[LDA] TiSi4C5 (#160): volume = 10.7 Å³ per atom
[MACE-MPA-0 (machine-learned potential)] Co-Pt-Al compound Co2PtAl (#47), +1.6% isotropic strain within the (100) plane: volume = 13.1 Å³ per atom
[LDA] HfZr3C2N2 (#8): volume = 11.9 Å³ per atom
[GFN1-xTB (tight binding)] Si5C3Ge2 (#119), pressure: 3 GPa: volume = 14.8 Å³ per atom
[Stillinger-Weber (force field)] cadmium zinc sulfide CdZn4S5 (#119): volume = 20.7 Å³ per atom
[r²SCAN] SrCaSn2O6 (Fm-3m), at 5 GPa: volume = 12.9 Å³ per atom
[r²SCAN] K2BaMgP2O8 (P-3m1), -1% biaxial strain in the (0001) plane: volume = 12.9 Å³ per atom
[PET-OMat-S (machine-learned potential)] platinum silicide Pt2Si3 (#194): volume = 16.3 Å³ per atom
[PBEsol] tungsten germanide WGe (#198): volume = 15.2 Å³ per atom
[PBE] Nb: volume = 18.3 Å³ per atom [experiment: volume 18.07 Å³/atom (diffraction)]
[r2SCAN+D3(BJ)] Mo4SSe7 (Pm), -3% biaxial strain in the (001) plane: volume = 19.2 Å³ per atom
[PBEsol] gallium indium nitride Ga2InN3 (#146), +0.8% strain applied along the [0001] axis: volume = 12.7 Å³ per atom
[MACE-MPA-0 (machine-learned potential)] yttrium scandium indium nitride Y2Sc2InN5 (#107): volume = 13.2 Å³ per atom
[PBEsol] strontium hafnium lead oxide Sr2HfPbO6 (#123): volume = 14.4 Å³ per atom
[SevenNet-l3i5 (machine-learned potential)] ZrSiO4 (Cmmm): volume = 10.7 Å³ per atom [experiment: ZrSiO4 (I41/amd): volume 10.94 Å³/atom (diffraction)]
[PBEsol] titanium vanadium nitride Ti4V3N7 (#12): volume = 8.9 Å³ per atom
[MACE-MPA-0 (machine-learned potential)] vanadium platinum telluride VPtTe4 (#10), +2.4% isotropic strain within the (001) plane: volume = 27.9 Å³ per atom
[SevenNet-l3i5 (machine-learned potential)] ruthenium germanide RuGe (#221): volume = 14.0 Å³ per atom
[PET-MAD-S 1.6 (machine-learned potential)] TiNb2TaC4 (P2/m), +3.6% uniaxial strain along [010]: volume = 11.2 Å³ per atom
[PBE+D3(BJ)] tantalum niobium sulfide TaNbS4 (#164), +1.2% strain applied along the [1-100] axis: volume = 18.5 Å³ per atom
[PBE+D4] B1 InN: volume = 12.9 Å³ per atom [experiment: InN (P63mc): volume 15.39 Å³/atom (diffraction)]
[LDA] Hg2SeTe (#123): volume = 24.3 Å³ per atom
[PET-MAD-S 1.6 (machine-learned potential)] tin silicide Sn5Si7 (#8): volume = 25.8 Å³ per atom
[MEAM (force field)] CuAu-type NiPt: volume = 13.0 Å³ per atom